Calculated properties

Task: estimate the DFT-PBE result for Fe2CoPt in P2/m, #10.
Answer: average distance from the Pt site to its 12 nearest neighbors 2.627 Å

Q: What does DFT-PBEsol give for Dy3AlN in Pm-3m, #221?
A: The net magnetic moment μ is 2.88 μ_B/atom.

Q: What does DFT-PBEsol give for Ta6O in C2/m?
A: The average volume per atom is 16.0 Å³/atom.

Q: What does DFT-PBEsol give for alpha-divanadium pentoxide ((100) in-plane biaxial strain of -0.5%)?
A: The longest O bond length in the first coordination shell is 2.014 Å and the strain perpendicular to the (100) plane is 0.307 %.

Q: What does DFT-PBE give for GaVC2 in P3m1 (+4.5% uniaxial strain along [0001], other dimensions held) (remark: doubtful)?
A: The D(E) averaged from about 0.2 eV below to about 0.2 eV above EF is 0.270 states/eV per atom.

Q: What does DFT-PBE give for RbKCd2F6 in Fm-3m, #225 (same cell size and shape as RbKZn2F6)?
A: The softest optical mode frequency at q = 0 (negative if unstable) is -159.7 1/cm, the average ε∞ is 2.465, the zero-frequency electronic refractive index (directional average) is 1.570 and the ne − no is 0.000.

Q: What does PBEsol+D3(BJ) give for ordered CsCl0.5Br0.5 in P4/mmm, #123 ((001) in-plane biaxial strain of +1.5%)?
A: The calculated electronic band gap is 4.69 eV.

Task: estimate the rSCAN result for ZrTa2Si6 in C222.
Answer: calculated electronic band gap 0.00 eV

Task: estimate the DFT-r2SCAN result for Ti3CN2 in Immm, #71.
Answer: average volume per atom 9.7 Å³/atom

Q: What does DFT-PBEsol give for Ga3Al3N4As2 in Pmm2, #25 (+1% axial strain in the [010] direction)?
A: The average volume per atom is 14.2 Å³/atom.

Task: estimate the vdW-DF result for ScAlO3 (scandium orthoaluminate) in R32, #155 (-1% axial strain in the [0001] direction) (remark: doubtful).
Answer: directionally averaged hole effective mass (harmonic mean) 1.264 m0

Task: estimate the optB86b-vdW result for B1 yttrium(III) nitride.
Answer: average volume per atom 14.5 Å³/atom
As measured, YN (Fm-3m) has a volume of 14.65 Å³/atom (diffraction).

Task: estimate the DFT-PBE result for ilmenite (TiFeO3) ((0001) in-plane biaxial strain of +1.2%).
Answer: calculated electronic band gap 0.00 eV

Task: estimate the PET-OMAD-S (machine-learned potential) result for cubic cadmium monosulfide in F-43m, #216.
Answer: bulk elastic modulus 60 GPa
Measurements on CdS (greenockite, P63mc) find a bulk modulus of 60.7 GPa (single crystal, 298 K, adiabatic, constant electric field).

Task: estimate the DFT-PBEsol result for TiVFe2 in P4/mmm (+2.4% uniaxial strain along [001]).
Answer: net magnetic moment μ 0.17 μ_B/atom

Q: What does DFT-PBE give for SnPtSe4 in P-3m1 (remark: doubtful: it includes the strain energy of another functional's geometry)?
A: The formation energy is -0.34 eV/atom.

Task: estimate the DFT-PBEsol result for YIn2N3 in Immm, #71.
Answer: calculated lowest direct bandgap 0.626 eV

Task: estimate the PBE0@PBE result for SrSeS in Cc.
Answer: calculated electronic band gap 2.47 eV

Q: What does DFT-PBE give for a sheet of ZrSnTe4?
A: The D(E) averaged from about 0.2 eV below to about 0.2 eV above EF is 0.344 states/eV per atom.

Task: estimate the DFT-PBEsol result for delafossite LuAgO2 (external pressure of 1.5 GPa).
Answer: average volume per atom 15.2 Å³/atom

Task: estimate the DFT-PBEsol result for Cs2HfS3 in P21/m, #11 (-0.75% axial strain in the [001] direction).
Answer: strain energy Es 0.245 meV atom⁻¹ and σ_uniaxial (tensile > 0) -0.328 GPa

Task: estimate the DFT-PBEsol result for marcasite iron ditelluride in Pnnm, #58.
Answer: average volume per atom 20.4 Å³/atom
Experimentally, it has a volume of 21.44 Å³/atom (diffraction).

Q: What does PBE0@PBE give for GeBiSb3Te7 in P3m1, #156 ((0001) in-plane biaxial strain of -1.5%) (remark: doubtful: the step to a band edge, which was taken from another method's bands, may not hold here)?
A: The calculated lowest direct bandgap is 1.218 eV.

Task: estimate the DFT (LDA) result for Co in Fm-3m.
Answer: net magnetic moment μ 1.59 μ_B/atom
As measured, Co (Fm-3m) has a saturation moment per atom of 1.7 μB (fcc, approximate value).

Q: What does PET-OMat-S (machine-learned potential) give for KBiGe2P4 in I-4?
A: The average volume per atom is 25.1 Å³/atom.

Q: What does SCAN give for CoTiF6 in Fm-3m, #225 ((001) in-plane biaxial strain of -4.5%) (remark: not the ground state)?
A: The maximum local spin moment is 2.748 μ_B.

Q: What does DFT-r2SCAN give for Pt2Ni3Ge2Si3 in P3m1, #156 (external pressure of 12 GPa)?
A: The average volume per atom is 14.0 Å³/atom.

Q: What does DFT (LDA) give for B1 caesium chloride?
A: The average ε∞ is 2.637, the zero-frequency electronic refractive index (directional average) is 1.624 and the ne − no is 0.000.
When CsCl (Fm-3m) is measured, the refractive index is 1.534 (rock-salt, at 589 nm, high-temperature phase). When CsCl (phase not stated) is measured, the electronic permittivity is 2.6 (square of refractive index, labelled sodium D line).

Task: estimate the r2SCAN+D3(BJ) result for InTaS2Se2 in Pm, #6.
Answer: average volume per atom 24.2 Å³/atom

Q: What does BLYP give for Cd2SeTe in P-4m2?
A: The average volume per atom is 35.0 Å³/atom.

Task: estimate the DFT-PBEsol result for Sn2SiGe3 in P3m1, #156 ((0001) in-plane biaxial strain of -1%).
Answer: D(E) averaged from about 0.2 eV below to about 0.2 eV above EF 0.059 states/eV per atom, strain energy Es 2.435 meV atom⁻¹ and mean in-plane stress (negative in compression) -1.400 GPa

Task: estimate the DFT (LDA) result for Sn3MoSe8 in P-6m2, #187.
Answer: D(E) averaged from about 0.4 eV below to about 0.4 eV above EF 0.485 states/eV per atom